Simulation summary

Task: estimate the MEAM (force field) result for Al₅Co₂ in #194 (+2.4% biaxial strain parallel to (0001)).
Answer: volume per atom 15 Å³ per atom
In experiments on unstrained Al5Co2 (P63/mmc), the volume is 13.67 Å³/atom (diffraction).

Task: estimate the Stillinger-Weber (force field) result for ordered Hg₀.₅Zn₀.₅Se in #156.
Answer: volume per atom 25 Å³ per atom

Task: estimate the LDA result for Au4C2N3F3 in P-62m.
Answer: volume per atom 15 Å³ per atom

Task: estimate the PBEsol result for ordered Al₀.₅Ga₀.₅As in #115 (+0.8% biaxial strain parallel to (001)).
Answer: volume per atom 23 Å³ per atom